First-principles data

formula, symmetry, functional, cell volume per atom [Å3/atom], experiment
CoAsP, P21/c, r²SCAN, 14.1, -
Cs2TcICl5, I4mm, r²SCAN+rVV10, 31.6, -
TiVSi2As2, P4mm, r²SCAN, 15.0, -
C8H11Cl2CuN2, P-1, r²SCAN+rVV10, 9.9, "volume 10.51 Å³/atom (193 K, diffraction)"
Ba2MgIr4Si4, Cmcm, r²SCAN, 19.8, -
CaBi2TeO8, Cmmm, r²SCAN, 14.2, -
K3H2I, P-3m1, r²SCAN+rVV10, 29.2, -
Al(NO3)3·6H2O, C2/c, r²SCAN+rVV10, 8.9, volume 9.63 Å³/atom (diffraction)
Zr4AuSnC2, P-6m2, r²SCAN, 17.6, -
Fe4Pd15Pt, P4/mmm, r²SCAN, 14.5, -
Mg2MnNi3, P63/mmc, r²SCAN, 13.5, -
K3AsBr6, P21/c, r²SCAN+rVV10, 32.9, -
copper bismuthate (Bi2CuO4), I4cm, r²SCAN, 15.5, "Bi2CuO4 (P4/ncc): volume 15.03 Å³/atom (290 K, diffraction)"
Al3AsTe3, Cm, r²SCAN+rVV10, 28.7, -
Gd(SeO4)Cl, C2/m, r²SCAN, 16.5, -
V5Ge3, P63/mcm, r²SCAN, 14.3, volume 14.23 Å³/atom (diffraction)
C12H11N5O2S, P-1, r²SCAN+rVV10, 10.2, -
MgMnAlS4, Imma, r²SCAN, 19.1, -
Sc2HBr3, C2/m, r²SCAN+rVV10, 23.4, -
Sc4Rh3Pd, R-3m, r²SCAN, 16.9, -
SrPTe3, P21/c, r²SCAN+rVV10, 32.8, -
Ag2PS5, Cm, r²SCAN+rVV10, 21.9, -
Cs4H2BrF, Imma, r²SCAN+rVV10, 34.1, -
Ba2PdIr3O12, R-3m, r²SCAN, 13.6, -